At the DFT-PBEsol level, ordered Sb2Se1.5Te1.5(010) [C2/m] (4.2 Å thick film) shows a ⟨d_NN⟩ of 2.638 Å, a distance between the top and bottom atomic planes of the slab of 3.984 Å and a minimum nearest-neighbour distance of 2.543 Å. At the DFT-PBEsol level, a neutral Ga antisite on the Al site (GaAl) in GaAlO3 [R3c] (40-atom supercell) shows a mean outward displacement of first-shell atoms from the defect site of 0.051 Å and a maximum atomic displacement in the host lattice of 0.062 Å. According to PET-OMat-S+D3(BJ) (machine-learned potential), a neutral Li vacancy in ferroelectric LiNbO3 [R3c] (40-atom cell, from the pure elements) has an E_f of 4.7 eV. At the DFT-PBEsol level, ilmenite cadmium metastannate(0001) (15.0 Å thick film) shows a theoretical electronic band gap of 1.4 eV. Experiment gives bulk CdSnO3 (ilmenite, R-3) a band gap of 3.07 eV. According to DFT-HSE06, Rb4HCl3 [P4/mmm] has a theoretical largest spacing between adjacent energy levels near the Fermi level of 4.300 eV and a theoretical E_gap (HOMO-LUMO) of 4.300 eV. At the DFT-r2SCAN level, HfZrH4 [C2/m] shows a density of states within about 0.4 eV of the Fermi energy of 0.205 states/eV per atom. According to SevenNet-0 (machine-learned potential), a neutral O vacancy (site 8 of 9) in LaYO3 [P3m1] (45-atom cell, from the pure elements) has an E_f of 5.5 eV. According to r2SCAN+rVV10, Ag substituting for Rh in RhCo [R-3m] (1 in 16) has a density of states within about 0.4 eV of the Fermi energy of 0.954 states/eV per atom, a spin polarization near the Fermi level of -54.77 %, a total spin magnetic moment of the cell of 42.34 Bohr magnetons and a maximum local spin moment of 2.186 Bohr magnetons. At the DFT-PBEsol level, neutral interstitial N (N_i) in BaCaAu2Si2 [Pmm2] (24-atom supercell) shows a maximum atomic displacement in the host lattice of 0.541 Å. According to DFT-r2SCAN, Zn incorporated on the Al sublattice (ZnAl) (site 1 of 2) in InAl5N6 [P31m] (1 out of 15) has an energy of substitution of 4.7 eV. According to DFT-PBE, the neutral O self-interstitial (O_i) in ScZnInO4 [R3m] (28-atom host supercell, chemical potentials taken from the elemental phases) has an E_f of 1.1 eV. At the DFT-PBEsol level, Fe2Co3 [C2/m] shows a magnetic moment of 1.9 Bohr magnetons per atom. At the DFT-PBE level, the (110) surface of L10 AuCu [P4/mmm] (12.0 Å film) (remark: doubtful: it includes the strain energy of another functional's geometry) shows a surface formation energy of 1.3 J m⁻². At the DFT-PBE level, TiNbSi4(010) [P21/m] (7.1 Å thick film) shows a density of states within about 0.2 eV of the Fermi energy of 0.409 states/eV per atom. According to DFT-PBEsol, LaAu [Cmcm] has a density of states within about 0.4 eV of the Fermi energy of 0.819 states/eV per atom. According to PW91, PdNiGe2(100) [Pmn21] (7.1 Å thick film) has a density of states within about 0.2 eV of the Fermi energy of 0.471 states/eV per atom. According to DFT-PBEsol, ordered Ga0.8Al0.2As(100) [I-4] (13.6 Å thick film) has an electron affinity of 3.6 eV. According to DFT-PBEsol, a 2D slab of HfSnSe4 has a length of lattice vector a of 3.730 Å, a unit cell dimension b of 6.614 Å, a ⟨d_NN⟩ of 2.674 Å, a thickness d from the bottommost to the topmost atom of 3.167 Å and a mean Sn–neighbor distance (6 nearest neighbors) of 2.716 Å. According to DFT-PBE, the (001) surface of α-ZnP2 [P43212] (4.6 Å film) (remark: doubtful: it includes the strain energy of another functional's geometry) has a surface formation energy of 0.5 J m⁻². At the DFT-PBEsol level, MgLi2In [I4/mmm] shows a density of states within about 0.4 eV of the Fermi energy of 0.304 states/eV per atom. According to HSE06@PBE, AgPS3(110) [C2/m] (11.3 Å thick film) has a theoretical E_g (direct) of 2.801 eV. According to DFT-PBE, the (10-10) surface of wurtzite CdTe [P63mc] (12.1 Å film) has a theoretical electronic band gap of 1.2 eV. Experimentally, CdTe (P63mc) has a band gap of 1.47 eV (film, UV-Vis absorption). According to DFT-HSE06, ordered AlP0.5As0.5 [P-4m2] has a theoretical electronic band gap of 2.0 eV. According to DFT-PBE, Sr3CaHg2Sn2 [P-4m2] has a shear sound speed (polycrystalline) of 1.980 km s⁻¹ and a Debye temperature (elastic) of 204.9 K.